[PET-OMAD-S (machine-learned potential)] Ag₈Sn (space group I4/mmm): volume = 17.3 Å³/atom
[DFT-r2SCAN] PtPd₂Ge₄ (space group R3̄m): volume = 17.5 Å³/atom
[PET-OMAD-S+D3(BJ) (machine-learned potential)] Sb4Te4SeS3 (space group P1): volume = 25.6 Å³/atom
[SevenNet-0 (machine-learned potential)] Au₃Cu₂ (space group Immm) (remark: doubtful: it relaxed to a cell whose proportions differ from the given one's by over 8%): volume = 15.7 Å³/atom
[DFT-PBEsol] RuIr₂Co (space group P4/mmm): volume = 13.0 Å³/atom
[MACE-MPA-0 (machine-learned potential)] CsKAcBiTe₄ (space group P2/m): volume = 42.8 Å³/atom
[DFT-HSE06] AlP (space group P42/mnm): volume = 21.5 Å³/atom
[DFT-HSE06] ordered BeGe₀.₅Si₀.₅As₂ (space group I4̄): volume = 19.2 Å³/atom
[DFT-HSE06] Pd₅PtCu₄ (space group P2/m): volume = 13.9 Å³/atom
[DFT-PBEsol] La₅Ag₄Al (space group P4/mmm): volume = 26.4 Å³/atom
[DFT-HSE06] Ag4Au4Al (space group Cm): volume = 17.3 Å³/atom
[DFT-PBEsol] ordered Sn₀.₄Ge₀.₆S₀.₂Te₀.₁Se₀.₇ (space group Pm): volume = 23.6 Å³/atom
[DFT-PBEsol] Ra₂Si (space group Fm3̄m): volume = 43.2 Å³/atom
[DFT-r2SCAN] beta-lithium aluminum hydride: volume = 8.9 Å³/atom; vs experimental value: LiAlH4 (P21/c): volume = 11.47 Å³/atom (diffraction)
[MACE-MPA-0 (machine-learned potential)] CrPd5Ru3 (space group Imm2): volume = 14.5 Å³/atom
[DFT-r2SCAN] ordered AlGaSe₀.₅Te₂.₅ (space group P1): volume = 31.1 Å³/atom
[DFT-r2SCAN] Ni₃AlZn₂Ga (space group C2/m): volume = 13.0 Å³/atom
[MACE-MPA-0 (machine-learned potential)] Zr₂ScRhCu₂Al₃ (space group Amm2): volume = 17.2 Å³/atom
[HSEsol] CsRbNbVN₄ (space group F4̄3m): volume = 19.1 Å³/atom
[EAM (force field)] Pt₈Ni (space group I4/mmm): volume = 14.5 Å³/atom
[DFT-PBEsol] Au₂Bi₃ (space group P6₃/mmc): volume = 26.7 Å³/atom
[DFT-r2SCAN] Ag3Au5Sn8 (space group C2/m): volume = 23.1 Å³/atom
[PET-OMat-S (machine-learned potential)] LaRuSn3 (space group I4mm): volume = 25.7 Å³/atom; vs experimental value: LaRuSn3 (Pm-3n): volume = 23.34 Å³/atom (diffraction)
[DFT-r2SCAN] HfTi4C2N3 (space group I4mm): volume = 10.3 Å³/atom
[MACE-MPA-0 (machine-learned potential)] BaAl2Se2Te2 (space group Cccm): volume = 34.0 Å³/atom
[DFT-r2SCAN] Au₃Sb₂ (space group R3̄m): volume = 22.4 Å³/atom
[DFT-PBEsol] TaNbVO₆ (space group Cm): volume = 12.1 Å³/atom
[HISS+SOC] CsRbAg6Te2S2 (space group Cm): volume = 35.7 Å³/atom
[r2SCAN+D3(BJ)] ordered In₀.₂₅Al₀.₁₂₅Ga₀.₆₂₅Te₀.₅S₀.₅ (space group Cm): volume = 26.9 Å³/atom
[PET-OMat-S (machine-learned potential)] ordered Cd₀.₈Zn₀.₂Se₀.₄S₀.₆ (space group P1): volume = 26.2 Å³/atom
[DFT-HSE06] V₈CrW₃ (space group C2/m): volume = 13.6 Å³/atom
[AM05] HfZr₂SnO₈ (space group P4̄2m): volume = 11.2 Å³/atom